DFT results

Within PET-MAD-S 1.6 (machine-learned potential), PdK2H3Cl (Amm2, orthorhombic) is found to have a bulk modulus of 12 GPa. Within PET-OMat-S (machine-learned potential), lanthanum carbide (LaC2) (C2/c, monoclinic) is found to have a bulk modulus of 80 GPa. Experiment gives LaC2 (tetragonal CaC2-type, I4/mmm) a bulk modulus of 76.3 GPa (300 K, synchrotron powder XRD in diamond anvil cell). Within MACE-MPA-0 (machine-learned potential), Ti3B2O (C2/m, monoclinic) is found to have a bulk modulus of 221 GPa. Ni4VNb (Pmmn, orthorhombic) was studied in PET-OMat-S (machine-learned potential), where its bulk modulus equals 196 GPa. IrTiSr2O6 (C2/m, monoclinic) was studied in DFT (PBEsol), where its bulk modulus equals 193 GPa. Bi2LaLi2Na (P-3m1, trigonal) was studied in optB86b-vdW, where its bulk modulus equals 36 GPa. Within HSE06 hybrid DFT, La3MgN (Pmmm, orthorhombic) is found to have a bulk modulus of 42 GPa. CuAg2Co (P4/mmm, tetragonal) was studied in EAM (force field), where its bulk modulus equals 135 GPa. Within DFT (PBEsol), Cd4HgZnSe6 (P3m1) is found to have a bulk modulus of 54 GPa. Within DFT-LDA, RuPt (R-3m, rhombohedral) is found to have a bulk modulus of 342 GPa. Co8WNb2Ta (P3m1, trigonal) was studied in DFT (PBEsol), where its bulk modulus equals 278 GPa. Within PET-OMAD-S (machine-learned potential), Al2Ga5N7 (Imm2, orthorhombic) (Imm2 configuration, 29% heteroatomic pairs) is found to have a bulk modulus of 184 GPa. Cr5Ta4Ti (P4/mmm, tetragonal) was studied in PET-OMat-S (machine-learned potential), where its bulk modulus equals 185 GPa. Within DFT (PBEsol), platinum (Pt) (R-3m, rhombohedral) is found to have a bulk modulus of 285 GPa. As measured, Pt (phase not stated) has a bulk modulus of 282.7 GPa (single crystal, 300 K, from cubic single-crystal elastic constants). Li2CdPbO4 (P2/m) was studied in MACE-MPA-0 (machine-learned potential), where its bulk modulus equals 74 GPa. ZnPt5 (P4/mmm, tetragonal) was studied in vdW-DF-cx, where its bulk modulus equals 245 GPa. Pb8SSe7 (P-6m2) was studied in PET-OMat-S (machine-learned potential), where its bulk modulus equals 38 GPa. InZnMg (C2/m, monoclinic) was studied in PET-OMAD-S (machine-learned potential), where its bulk modulus equals 50 GPa. Within r2SCAN meta-GGA, BiAgCa2S4 (P2/m, monoclinic) (lattice fixed to that of Ca2AgBiSe4) is found to have a bulk modulus of 36 GPa. Within MACE-MPA-0 (machine-learned potential), BaSr2CdTe4 (P2/m) is found to have a bulk modulus of 33 GPa. Within DFT (PBEsol), BiPbPO6 (P312, trigonal) (lattice fixed to that of BaBiPO6) is found to have a bulk modulus of 80 GPa. Within PET-OMat-S (machine-learned potential), Pd4CaO8 (R-3m, rhombohedral) is found to have a bulk modulus of 80 GPa. Mn3ReHf2 (R-3m, rhombohedral) was studied in DFT (PBEsol), where its bulk modulus equals 217 GPa. Na2HgSnS2Te2 (Fmm2) was studied in PET-MAD-S 1.6 (machine-learned potential), where its bulk modulus equals 28 GPa.